Simulation summary

C₆H₉PN₂ (space group Cm) by r²SCAN+D4 -> atomic volume 13.7 Å³/atom
YScSe3 (space group Fdd2) by r²SCAN+rVV10 -> atomic volume 26.1 Å³/atom
B2 Ca3 F4 O4 (space group C2) by r²SCAN+rVV10 -> atomic volume 11.9 Å³/atom
CsRb3O2 (space group R-3m) by HSE06 hybrid DFT -> atomic volume 31.6 Å³/atom
SrCa2WO6 (space group P21) by r2SCAN meta-GGA -> atomic volume 13.4 Å³/atom
I6 Te1 Tl2 (space group P2₁/c) by DFT (PBE) -> atomic volume 44.4 Å³/atom; vs measured: volume 40.12 Å³/atom (diffraction)
mercury molybdenum fluoride HgMoF₆ (space group R3̄) by r²SCAN+U -> atomic volume 15.0 Å³/atom
H2IBrO2 (space group P-1) by PBE+D3 -> atomic volume 19.6 Å³/atom
sodium gallium hydride Na₂GaH₅ (space group I4̄2d) by r2SCAN meta-GGA -> atomic volume 14.1 Å³/atom
B1 F1 S1 (space group Amm2) by rev-vdW-DF2 -> atomic volume 17.4 Å³/atom
C1 Gd2 S1 (space group P6₃/mmc) by DFT (PBE) -> atomic volume 20.0 Å³/atom
lithium magnesium copper germanide LiMg₂CuGe₂ (space group P4̄m2) by r2SCAN meta-GGA -> atomic volume 16.7 Å³/atom